DFT results

When Mg₈SeTe₇ (P3m1, trigonal) is calculated with rVV10 (remark: doubtful: it includes the strain energy of another functional's geometry), the formation energy from the elements is -0.9 eV per atom.
We ran AM05 on Zn₄Pd₂GaAl (P6̄m2, hexagonal) and found that its N(E) within ~0.2 eV of EF is 0.233 states/eV per atom.
We ran PBEsol on Ba₃Tl₂O₅Se (P4/mmm, tetragonal) and found that its elastic stiffness c44 is 14.86 GPa, its Poisson's ratio (Voigt–Reuss–Hill average) is 0.349, its longitudinal wave velocity of the polycrystalline aggregate is 3.501 km/s, its transverse sound velocity vt of the polycrystalline aggregate is 1.686 km/s and its Debye temperature ΘD from the average sound velocity is 208.9 K.
We ran PET-OMAD-S (machine-learned potential) on SrCaAg₂ (P4/mmm, tetragonal) and found that its elastic stiffness c44 is 18.92 GPa, its Poisson's ratio (Voigt–Reuss–Hill average) is 0.281, its longitudinal wave velocity of the polycrystalline aggregate is 3.282 km/s, its transverse sound velocity vt of the polycrystalline aggregate is 1.812 km/s and its Debye temperature ΘD from the average sound velocity is 202.4 K.
We ran HISS on HfAuCuIn (F4̄3m, cubic) (at the lattice parameters of HfPdCuIn) and found that its N(E) within ~0.2 eV of EF is 0.260 states/eV per atom and its ⟨vF⟩ is 9.004 10⁵ m/s.
When HfTi₂V₆Mn₃ (Immm, orthorhombic) (-3.6% biaxial (001) strain at constant perpendicular cell length) is calculated with PET-OMat-S (machine-learned potential), the strain energy is 48.10 meV per atom and the average in-plane stress (σxx + σyy)/2 (tensile > 0) is -16.82 GPa.
We ran LDA on Y₂Au₂In (Cmmm, orthorhombic) (remark: without LO-TO splitting) and found that its highest optical phonon frequency at Γ is 175 cm^-1.
When SrNiAuCd (R3m) (+1.5% biaxial strain in the (11-20) plane) is calculated with r2SCAN, the out-of-plane strain ε⊥ for the (112̄0) orientation is -1.456 %.
When MgCaO₂ (R3̄m, rhombohedral) (-2.4% biaxial (0001) strain at constant perpendicular cell length) is calculated with r²SCAN+D3(BJ), the static dielectric constant ε0 is 11.
When ZrHfC₂ (R3m, rhombohedral) is calculated with r²SCAN+SOC, the mean atomic volume is 16 Å^3/atom.
We ran HSE06 on WSe₃ (Imma, orthorhombic) and found that its calculated VBM–CBM gap is 0.0 eV.
We ran HSE06 on SiC2N4 (Pn-3m) (at 4 GPa) and found that its calculated lowest direct bandgap is 5.556 eV.
When RuSi (Pnma) (on the lattice of NiSi) is calculated with v2-sregTM, the calculated VBM–CBM gap is 0.0 eV. When unstrained RuSi (P213) is measured, the band gap is 0.31 eV (activated resistivity).
When In₂O₃ (Pnnm, orthorhombic) is calculated with PBEsol, the B0 is 113 GPa. In experiments on In2O3 (Ia-3), the bulk modulus is 194 GPa (powder, XRD equation of state).
We ran LDA on Cs₃TlIn₂O₆ (C2/m, monoclinic) (remark: doubtful: it includes the strain energy of another functional's geometry) and found that its ΔH_mix relative to CsTlO₂ (R3̄m) and CsInO₂ (R3̄m) is 0.902 meV per atom.
When MgS (R3m, rhombohedral) is calculated with PBEsol, the static dielectric constant ε0 is 7. As measured, MgS (rock salt, Fm-3m) has a static permittivity of 11.
We ran PBEsol on Mg₃V₂O₈ (Cmce, orthorhombic) ([001] axis strained uniaxially by +3.6%) (remark: without LO-TO splitting) and found that its highest optical phonon frequency at Γ is 908 cm^-1.
When KGaPH (P3m1, trigonal) is calculated with r2SCAN, the effective mass of electrons is 0.17 m_e.
When HfPt₂ (Fmmm, orthorhombic) is calculated with LDA, the calculated VBM–CBM gap is 0.0 eV.
We ran HSE06 on YInSc2Te2 (P4mm) (+0.8% biaxial strain in the (001) plane) and found that its calculated VBM–CBM gap is 0.0 eV.
When MgHf₂C (R3̄m, rhombohedral) is calculated with HSE06 (remark: doubtful: it includes the strain energy of another functional's geometry), the energy relative to the P63/mmc phase is -15.85 meV per atom.
We ran r2SCAN on La₂PdIrIn₄ (Amm2, orthorhombic) and found that its mean bond length at the Pd site for 9-fold coordination is 2.943 angstrom.
We ran PBEsol on LaPt₂Si (R3̄m, rhombohedral) and found that its lowest zone-center optical phonon frequency (negative if imaginary) is 85.17 cm^-1, its phonon resistivity ρph perpendicular to c at T = 300 K is 13.01 μΩ-cm, its c-axis ρe-ph at 300 K is 35.38 μΩ-cm, its dimensionless electron–phonon coupling λel-ph is 0.388 and its electronic mean free path at T = 300 K is 8.311 nm.
We ran PBEsol on CsNa₂Bi (R3̄m, rhombohedral) and found that its mean atomic volume is 39 Å^3/atom.
We ran r2SCAN on Re₂CoZn (P4mm, tetragonal) and found that its lowest zone-center optical phonon frequency (negative if imaginary) is 135.4 cm^-1.
When Ta₂MoWS₈ (P1, triclinic) is calculated with mBEEF (remark: doubtful: the cells may differ in a second way, such as a distortion that only some of them made, so their differences needn't come from the stated change), the N(E) within ~0.4 eV of EF is 0.410 states/eV per atom.
When Cu2HgBr2I2 (P1) is calculated with GFN1-xTB (tight binding), the calculated VBM–CBM gap is 2.7 eV.
When AuScTe2 (I-42d) is calculated with PBEsol, the formation energy from the elements is -0.5 eV per atom.
We ran r2SCAN on TiMo₂Si₂C₅ (R3m, rhombohedral) and found that its mean atomic volume is 12 Å^3/atom.
We ran PBEsol on Cs₄Mg₂Zn₂As₃P (Fmm2, orthorhombic) and found that its G_VRH is 16.10 GPa, its polycrystalline Young's modulus (Hill) is 37.79 GPa, its Poisson's ratio (Voigt–Reuss–Hill average) is 0.173, its longitudinal wave velocity of the polycrystalline aggregate is 2.934 km/s and its transverse sound velocity vt of the polycrystalline aggregate is 1.844 km/s.
When Rb3Bi3Te2SSe3 (Cm) is calculated with HSE06, the calculated VBM–CBM gap is 1.6 eV.
We ran vdW-DF on TiAl3-type Pd₃In (I4/mmm, tetragonal) and found that its mean atomic volume is 18 Å^3/atom.